First-principles data

DFT-r2SCAN run on ScSeS (space group P21/c) finished: volume = 19.1 Å³/atom
DFT-r2SCAN run on CeTbSe3 (space group Fddd) finished: volume = 31.3 Å³/atom
DFT-r2SCAN run on zinc-blende germanium carbide finished: volume = 11.9 Å³/atom
DFT-r2SCAN run on Y4Pd3 (space group I-43d) finished: volume = 24.1 Å³/atom
DFT-HSE06 run on Ba3TiO5 (space group I4/mcm) finished: volume = 17.6 Å³/atom
DFT-r2SCAN run on MgHf4O9 (space group I-4) finished: volume = 11.2 Å³/atom
DFT-r2SCAN run on ordered LiSr1.5Ca0.5YMg5N6 (space group C2/m) finished: volume = 13.4 Å³/atom
r2SCAN+rVV10 run on Cs2TlBiS3 (space group P-1) finished: volume = 35.8 Å³/atom
r2SCAN+rVV10 run on B2TeF6 (space group P3121) finished: volume = 17.8 Å³/atom
DFT-r2SCAN run on B7AsO12 (space group P21/c) finished: volume = 12.7 Å³/atom
DFT-r2SCAN run on La2Pt (space group Pnma) finished: volume = 34.4 Å³/atom
r2SCAN+rVV10 run on CsCdAl3Sn2Ge6Te4 (space group R-3m) finished: volume = 32.0 Å³/atom
r2SCAN+rVV10 run on Ca2CdO3 (space group Fddd) finished: volume = 13.3 Å³/atom
r2SCAN+rVV10 run on Cd3TeI4 (space group I-4m2) finished: volume = 39.5 Å³/atom
DFT-r2SCAN run on LiCuAl2S4 (space group P21) finished: volume = 19.0 Å³/atom
DFT-r2SCAN run on CsZr12Sb8N8 (space group R-3m) finished: volume = 21.7 Å³/atom
r2SCAN+rVV10 run on antifluorite lithium sulfide (space group Fm-3m) finished: volume = 15.2 Å³/atom [observed: volume = 15.62 Å³/atom (diffraction)]
DFT-r2SCAN run on Hf2AlSi3 (space group Amm2) finished: volume = 16.5 Å³/atom
DFT-r2SCAN run on Ba7Sn9O24 (space group R3m) finished: volume = 14.1 Å³/atom
DFT-r2SCAN run on La2Pa2TiN5 (space group Immm) finished: volume = 15.6 Å³/atom
DFT-r2SCAN run on K2BeSiS4 (space group Fddd) finished: volume = 24.4 Å³/atom
DFT-PBEsol run on Sn3WO6 (space group C2/c) finished: volume = 16.4 Å³/atom
DFT-r2SCAN run on CdRh2S4 (space group Fd-3m) finished: volume = 19.0 Å³/atom
DFT-r2SCAN run on Pt8Zn (space group P-3m1) finished: volume = 15.1 Å³/atom